Computed values

| Formula | Space group | Theory | Result | observed |
|---|---|---|---|---|
| MoS2TaTe2 | P3m1, #156 | rev-vdW-DF2 | volume 21.8 Å^3/atom | - |
| sodium bismuth sulfide | I4_1/amd, #141 | hybrid DFT (HSE06) | calculated band gap 1.24 eV | NaBiS2 (alloy, Fm-3m): band gap = 1.4 eV (nanostructure, optical absorption) |